Q: What does PBEsol give for InGa2AlP2N2 (No. 6)?
A: The mean atomic volume is 16 Å^3/atom.

Q: What does SevenNet-l3i5 (machine-learned potential) give for CoNiAs2 (P-3m1)?
A: The mean atomic volume is 14 Å^3/atom.

Q: What does PBE give for CrGeTe2 (No. 58)?
A: The mean atomic volume is 25 Å^3/atom.

Task: estimate the PBEsol result for Co2ZrSi2 (No. 139).
Answer: mean atomic volume 13 Å^3/atom

When KCl (Fm-3m) is measured, the volume is 30.94 Å³/atom (diffraction).
Q: What does PET-MAD-S 1.6+D3(BJ) (machine-learned potential) give for rocksalt potassium chloride (No. 225)?
A: The mean atomic volume is 30 Å^3/atom.

In the lab, CdS (P63mc) shows a volume of 25.12 Å³/atom (diffraction).
Q: What does PBE give for wurtzite cadmium sulphide (No. 186)?
A: The mean atomic volume is 26 Å^3/atom.

Task: estimate the r2SCAN result for In2GaPSb2 (No. 119).
Answer: mean atomic volume 30 Å^3/atom

Measurements on Bi2O2Se (I4/mmm) find a volume of 18.49 Å³/atom (diffraction).
Q: What does SevenNet-l3i5 (machine-learned potential) give for Bi2O2Se (I4/mmm)?
A: The mean atomic volume is 19 Å^3/atom.

Task: estimate the r2SCAN+D3(BJ) result for Ga4SeS3 (No. 8).
Answer: mean atomic volume 22 Å^3/atom

In the lab, PbS (Fm-3m) shows a volume of 25.86 Å³/atom (120 K, diffraction).
Task: estimate the WC result for galena (PbS) (Fm-3m).
Answer: mean atomic volume 26 Å^3/atom

Task: estimate the PBE result for PbSnSSe (No. 160).
Answer: mean atomic volume 28 Å^3/atom

Task: estimate the MEAM (force field) result for MnFe2Co2 (C2/m) (remark: doubtful: it relaxed to a cell whose proportions differ from the given one's by over 8%).
Answer: mean atomic volume 12 Å^3/atom

Q: What does PET-OMat-S+D3(BJ) (machine-learned potential) give for In3Al2N5 (No. 8)?
A: The mean atomic volume is 13 Å^3/atom.

Q: What does MACE-MPA-0 (machine-learned potential) give for CuAgTi3TeP6O24 (No. 146)?
A: The mean atomic volume is 14 Å^3/atom.

Q: What does PBE give for ZrWSi (No. 189)?
A: The mean atomic volume is 17 Å^3/atom.

Task: estimate the r2SCAN+D4 result for InGaSeTe (No. 6).
Answer: mean atomic volume 30 Å^3/atom

Q: What does PBE give for HfTiSi4 (F222)?
A: The mean atomic volume is 15 Å^3/atom.

Task: estimate the SevenNet-l3i5 (machine-learned potential) result for OsGa3 (No. 136).
Answer: mean atomic volume 18 Å^3/atom

Q: What does MACE-MPA-0 (machine-learned potential) give for PtCuSn2 (No. 164)?
A: The mean atomic volume is 20 Å^3/atom.

Q: What does r2SCAN+rVV10 give for YScAl2O6 (No. 146)?
A: The mean atomic volume is 11 Å^3/atom.

When ScN (Fm-3m) is measured, the volume is 11.46 Å³/atom (diffraction).
Q: What does vdW-DF2 give for rock-salt ScN (Fm-3m)?
A: The mean atomic volume is 12 Å^3/atom.

Task: estimate the PBE result for HfZr7Si8 (C2).
Answer: mean atomic volume 18 Å^3/atom

Task: estimate the PET-OMat-S (machine-learned potential) result for InGaAs2 (No. 156).
Answer: mean atomic volume 27 Å^3/atom

Q: What does PBEsol give for TiSn2SiO8 (P3m1)?
A: The mean atomic volume is 24 Å^3/atom.

Q: What does PBEsol give for Na3CuI4 (No. 215)?
A: The mean atomic volume is 39 Å^3/atom.

Q: What does MACE-MPA-0 (machine-learned potential) give for CdZnSnO4 (No. 51)?
A: The mean atomic volume is 13 Å^3/atom.

Task: estimate the MACE-MPA-0+D3(BJ) (machine-learned potential) result for Sb2Se2S (Pnma).
Answer: mean atomic volume 26 Å^3/atom

Q: What does MACE-MPA-0 (machine-learned potential) give for TiSi2O6 (C2)?
A: The mean atomic volume is 15 Å^3/atom.

Task: estimate the MACE-MPA-0 (machine-learned potential) result for Li4SiGeO6 (No. 8).
Answer: mean atomic volume 11 Å^3/atom

Q: What does MEAM (force field) give for MnFeNi2 (No. 123) (remark: doubtful: it relaxed to a cell whose proportions differ from the given one's by over 8%)?
A: The mean atomic volume is 12 Å^3/atom.

Q: What does PBEsol give for NiAl2 (P-3m1)?
A: The mean atomic volume is 13 Å^3/atom.

Task: estimate the PBEsol result for Hf8B3NO4 (R-3m).
Answer: mean atomic volume 12 Å^3/atom